Calculated properties

At the PBE level, Ba₂ScTaO₆ (Pmm2) shows a lowest zone-centre optic mode frequency (negative when imaginary) of -110.0 cm^-1.

At the PET-MAD-S 1.6 (machine-learned potential) level, Hg6S5Se (P3m1) shows a G_VRH of 12.52 GPa, a Hill-averaged Young's modulus of 34.80 GPa, an elastic modulus C11 of 70.21 GPa, an elastic modulus C12 of 47.13 GPa, an elastic modulus C13 of 38.66 GPa and an elastic modulus C33 of 82.04 GPa.

At the EAM (force field) level, CuCo₂Ni (P4/mmm) shows a lowest zone-centre optic mode frequency (negative when imaginary) of 198.6 cm^-1.

According to PBE, AuLi₃ (Fm3̄m) has a heat of formation of -0.41 eV/atom.

At the SevenNet-l3i5 (machine-learned potential) level, PbGe4 (I-4m2) (+2.4% biaxial strain in the (001) plane) shows an E(ε) − E(0) of 5.946 meV/atom and an average of the two in-plane principal stresses (tension taken as positive) of 1.419 GPa.

At the PBEsol level, NbSi₂C₃ (I4̄m2) shows a density of states within about 0.2 eV of the Fermi energy of 0.420 states/eV per atom.

At the r2SCAN level, CaI₂ (P6₃mc) shows a calculated bandgap energy of 3.90 eV. Measurements on CaI2 (P-3m1) find a band gap of 6.0 eV.

At the r2SCAN level, MnNi₂V₃O₉ (Cmc2₁) shows a maximum spin magnetic moment on a single atom of 3.750 Bohr magnetons.

At the PBEsol level, alpha-NiS shows a lowest zone-centre optic mode frequency (negative when imaginary) of 94.53 cm^-1.

At the r2SCAN level, YScSi₂O₇ (C2/c) (C2 site ordering, fraction of unlike pairs = 33%) (remark: doubtful) shows a reciprocal of the direction-averaged inverse hole effective mass of 2.850 m₀.

According to PBE+U, Na₄TlMnO₄ (Pmn2₁) has an a of 8.591 Å, a unit cell dimension b of 5.974 Å and a cell length c of 5.993 Å.

At the PBE+D3(BJ) level, MgZnO₂ (P3m1) shows an average volume per atom of 12.0 Å³/atom.

At the PBEsol level, Co2NiPt2CuAl6 (Pmm2) shows a heat of formation of -0.67 eV/atom.

According to PBE, TlNa2AgO2 (I4mm) (remark: without LO-TO splitting) has a highest-frequency Γ mode without LO–TO splitting of 495 cm^-1.

According to PBE, W₃Al (Immm) (ε_[001] = +3.6%, uniaxial) has an average volume per atom of 16.0 Å³/atom.

According to LDA, PbZrO2Se (P4/mmm) has an average volume per atom of 18.1 Å³/atom.

According to PBEsol, FeB-type YCu (Pnma) has an average volume per atom of 20.7 Å³/atom.

At the PBE level, YTaO₄ (P4̄m2) shows a heat of formation of -3.03 eV/atom. Measurements on YTaO4 (M' monoclinic, P2/c) find a formation enthalpy of -2067 kJ/mol (powder, 298 K, oxide melt solution calorimetry with literature oxide enthalpies).

According to PET-OMAD-S (machine-learned potential), ZrO₂ (P4₂/nmc) has an elastic modulus C44 of 40.77 GPa, a Poisson's ratio (Hill) of 0.308, a longitudinal sound velocity v_l (polycrystalline) of 6.865 km/s, a transverse sound velocity v_t of the polycrystalline aggregate of 3.616 km/s and a θ_D from elastic constants of 539.9 K. In experiments on ZrO2 (P42/nmc), the Poisson's ratio is 0.31 (298 K, partially stabilised with 3 mol% Y2O3). In experiments on ZrO2 (phase not stated), the longitudinal speed of sound is 7020 m/s (ceramic, sample density 5.70 g/cm3) and the transverse speed of sound is 3660 m/s (ceramic, sample density 5.70 g/cm3).

At the PBEsol level, a 2D form of Ti₂SSe₃ (uniaxial strain of +0.75% in the sheet plane, transverse to the shortest primitive vector) (remark: doubtful) shows a density of states within about 0.2 eV of the Fermi energy of 0.234 states/eV per atom.

According to WC, ZrGeO₄ (Cmmm) has a reciprocal of the direction-averaged inverse hole effective mass of 1.725 m₀.

At the SevenNet-l3i5 (machine-learned potential) level, AuCuSnBi (P3m1) shows a bulk modulus B_0 of 76 GPa.

At the PBE level, PtIn₂ (Fm3̄m) (+2% biaxial (001) strain at constant perpendicular cell length) shows a density of states within about 0.2 eV of the Fermi energy of 0.419 states/eV per atom, an average band velocity magnitude at E_F of 10.53 10⁵ m/s, an E(ε) − E(0) of 10.62 meV/atom and an average of the two in-plane principal stresses (tension taken as positive) of 3.548 GPa.

According to r2SCAN, InCu (P4/mmm) has an average volume per atom of 17.0 Å³/atom.

According to MACE-MPA-0 (machine-learned potential), CaIn₂ (P6₃/mmc) (biaxially strained by -2.4% in the (0001) plane) has an E(ε) − E(0) of 9.507 meV/atom and an average of the two in-plane principal stresses (tension taken as positive) of -2.487 GPa.

At the PBEsol level, a 2D form of SnSeTe (remark: doubtful) shows a WF of 5.28 eV.

According to PBEsol0, Al₅P₂As₂Sb (I4̄m2) (lattice fixed to that of Ga₅P₂As₂Sb) has a calculated bandgap energy of 2.22 eV.

According to r2SCAN, WMoN₂ (Imm2) (ε_[100] = -0.5%, uniaxial) (remark: doubtful: the average over energy may be far from the value at the Fermi level itself, and can even change the other way) has a density of states within about 0.2 eV of the Fermi energy of 0.416 states/eV per atom.

At the rigid-ion Morse (force field) level, Mg₃NiSi₂O₈ (Pmc2₁) shows a G_VRH of 62.72 GPa, a Hill-averaged Young's modulus of 161.4 GPa, a Poisson's ratio (Hill) of 0.287, a longitudinal sound velocity v_l (polycrystalline) of 7.668 km/s, a transverse sound velocity v_t of the polycrystalline aggregate of 4.194 km/s and a θ_D from elastic constants of 635.8 K.

At the PBE level, SiSn (I4̄m2) (remark: without LO-TO splitting) shows a highest-frequency Γ mode without LO–TO splitting of 397 cm^-1.

At the PW91 level, a 2D form of WTe₂ (uniaxial strain of -0.8% in the sheet plane, transverse to the shortest primitive vector) shows an E(ε) − E(0) of 0.663 meV/atom and a σ_2D (uniaxial, tensile positive) of -0.711 N/m.

At the PBEsol level, Li₂GeWSe₆ (R3) shows a calculated bandgap energy of 0.00 eV.